Simulation summary

Crystal; Symmetry; System; Method; Volume [Å³ per atom]; experiment
ordered Hf₀.₂₅Zr₀.₅Ti₀.₂₅N; No. 47; -; PBEsol; 11.2; -
In₇PAs₅Sb; No. 160; -; r²SCAN; 29.0; -
ordered BaHf₀.₅Zr₀.₅N₂; No. 82; -; optB88-vdW; 19.7; -
HfSi₃O₈; No. 12; -; PBEsol; 8.9; -
NaAg₂InCl₆; No. 146; -; r2SCAN+D3(BJ); 23.7; -
Al₂Ga₃P₃Se₃; No. 6; -; HSE06; 22.5; -
ordered Ti₂As₀.₅Sb₀.₅Bi; No. 10; -; PET-MAD-S 1.6 (machine-learned potential); 21.3; -
Ta₂Ti₃Ir; No. 166; -; PBEsol; 16.2; -
NaAg₂ScCl₆; No. 146; -; PET-OMat-S (machine-learned potential); 24.9; -
TlCdRhCl₆; No. 149; +1% biaxial strain in the (10-10) plane; HISS+SOC; 29.1; -
Heusler ScCu₂In; No. 225; -; PET-OMAD-S (machine-learned potential); 15.7; volume = 16.09 Å³/atom (diffraction)
ScNbO₄; No. 30; -; SevenNet-0 (machine-learned potential); 12.1; -
AlGa₃N₃P; No. 8; -; PBEsol; 13.2; -
ZrGe; P63/mmc; -; LDA; 19.4; -
MgCd7SSe7; P3m1; -1% biaxial strain in the (0001) plane; r2SCAN+SOC; 27.8; -
AgZn2GaSe4; I-42m; +2.4% uniaxial strain along [110]; PET-OMat-S+D3(BJ) (machine-learned potential); 23.8; -